MgZn2Si3N6 [Cm] by rev-vdW-DF2 (remark: doubtful: it includes the strain energy of another functional's geometry) → ΔHf -0.74 eV atom⁻¹
Ba2Sr4PbSnO2 [P-4m2] by LDA → ΔHf -1.62 eV atom⁻¹
Ba3GeO5 [I4/mcm, #140] by MACE-MPA-0 (machine-learned potential) → ΔHf -2.61 eV atom⁻¹
Mg3Zn4O7 [Cm, #8] by revPBE+D3(BJ) (remark: doubtful: it includes the strain energy of another functional's geometry) → ΔHf -1.90 eV atom⁻¹
Ga3AlS6 [Cm, #8] by GGA-PBE → ΔHf -0.70 eV atom⁻¹
AuHg3SO [Pmm2] by MACE-MPA-0 (machine-learned potential) (remark: doubtful: it includes the strain energy of another functional's geometry) → ΔHf -0.07 eV atom⁻¹
Ta3Nb4VN8 [Cm, #8] by r²SCAN+SOC (remark: doubtful: it includes the strain energy of another functional's geometry) → ΔHf -1.31 eV atom⁻¹
NbTaV2Se8 [P-1] by optB88-vdW (remark: doubtful: it includes the strain energy of another functional's geometry) → ΔHf -0.66 eV atom⁻¹
Ni3C [R-3c] by LDA (remark: doubtful: it includes the strain energy of another functional's geometry) → ΔHf 0.01 eV atom⁻¹; vs measured: Ni3C (hexagonal, R-3c): formation enthalpy 36 kJ/mol (298 K)
Mg2CdZnTeSO2 [Pm, #6] by BLYP (remark: doubtful: it includes the strain energy of another functional's geometry) → ΔHf -1.35 eV atom⁻¹
Ga3Al2PAs4 [R3m, #160] by LDA (remark: doubtful: it includes the strain energy of another functional's geometry) → ΔHf -0.40 eV atom⁻¹
MgZn4S3O2 [Imm2, #44] by optB88-vdW (remark: doubtful: it includes the strain energy of another functional's geometry) → ΔHf -1.36 eV atom⁻¹
Ga4AlAs5 [I-4, #82] by GGA-PBE (remark: doubtful: it includes the strain energy of another functional's geometry) → ΔHf -0.38 eV atom⁻¹
K2TaNbO6 [P4/mmm, #123] by GGA-PBEsol → ΔHf -2.70 eV atom⁻¹
Pt4Ni2CuAgAl8 [Imm2, #44] by GGA-PBE → ΔHf -0.67 eV atom⁻¹
Sn3SeS5 [R3, #146], two-dimensional structure, 1L nanosheet by LDA (remark: doubtful: it includes the strain energy of another functional's geometry) → ΔHf -0.46 eV atom⁻¹
DyNbO4 [P2/c] by GGA-PBEsol → ΔHf -3.17 eV atom⁻¹
Ge3SnSi2N8 [Pm, #6] by PET-MAD-S 1.6 (machine-learned potential) → ΔHf -0.42 eV atom⁻¹
AlB2-type MgB2 [P6/mmm] by SevenNet-0 (machine-learned potential) → ΔHf -0.15 eV atom⁻¹; vs measured: formation enthalpy -55.66 kJ/mol, or -0.1923 eV/atom (calorimetry)
beta-InSe [P63/mmc], sheet, 1 layer by r²SCAN+D3(BJ) → ΔHf -0.61 eV atom⁻¹
Ta8CoNi3 [P422, #89] by GGA-PBEsol (remark: doubtful: it includes the strain energy of another functional's geometry) → ΔHf -0.27 eV atom⁻¹
Ga8Se7S [Cm, #8], two-dimensional structure, 1L nanosheet by PET-OMAD-S (machine-learned potential) (remark: doubtful: it includes the strain energy of another functional's geometry) → ΔHf -0.56 eV atom⁻¹
BiSb5Se3Te6 [Cm, #8], two-dimensional structure, 1L nanosheet by PET-OMAD-S+D3(BJ) (machine-learned potential) → ΔHf -0.07 eV atom⁻¹
Au2CuSn3 [R-3c, #167] by GGA-PBEsol → ΔHf -0.16 eV atom⁻¹